Computed values

HSE06 gives tetragonal trivanadium silicide (V3Si) (P4/mmm) an atomic volume of 12.8 Å^3/atom. As measured, V3Si (Pm-3n) has a volume of 13.03 Å³/atom (diffraction).